Computed values

Crystal; Space group; Method; Average volume per atom [Å³ per atom]; measured
tetragonal Ba2YInO3; P4/nmm; r²SCAN; 23.0; -
orthorhombic NaSr2I5; Pbam; HSE06+D3; 35.2; -
hexagonal Ba3FeN3; P63/m; r²SCAN; 22.6; -
rhombohedral Ta8MoN9; R3m; r²SCAN; 10.7; -
half-Heusler HfPtGe; F-43m; r²SCAN; 19.3; -
orthorhombic Na2Ti5O10; Cmcm; r²SCAN; 12.7; -
hexagonal CuBe3AlO5; P63mc; r²SCAN; 8.0; -
orthorhombic YMg4Cu; Cmmm; r²SCAN; 21.9; -
hexagonal AcPdTl; P-62m; r²SCAN; 26.6; -
CaAl2S4; P-3m1; r2SCAN+rVV10; 22.1; -
TiW2Au; P4/nmm; r²SCAN; 16.4; -
monoclinic NbMo3O11; P21/m; r2SCAN+rVV10; 15.1; -
orthorhombic disodium disilicate (Na2Si2O5); Cmme; r²SCAN; 14.4; Na2Si2O5 (P21/c): volume 13.09 Å³/atom (diffraction)
hexagonal Sr5V3O13; P63/m; r2SCAN+U; 15.5; -
Mg3Co2; P4132; r²SCAN; 15.6; -
monoclinic titanium(IV) oxide (TiO2); P21/c; HSE; 10.2; TiO2 (P42/mnm): volume 10.38 Å³/atom (diffraction)
TlDyS2; R-3m; HSE; 26.2; -
rhombohedral TlDyTe2; R-3m; r2SCAN+rVV10; 33.9; -
dellaite (Ca6Si3O11(OH)2); -; r²SCAN; 12.4; volume 12.45 Å³/atom (diffraction)
ThAl3; Pm-3m; r²SCAN; 21.6; -
hexagonal Ti4Ag2Au3C3; P63/mmc; GGA-PBEsol; 13.6; -
Rb3Rh2I9; R3m; vdW-DF-cx; 37.3; -
tetragonal NiGaSi; P4/mbm; r²SCAN; 13.1; -
monoclinic Sr4Ce4O11(O2); Pm; r²SCAN; 15.5; -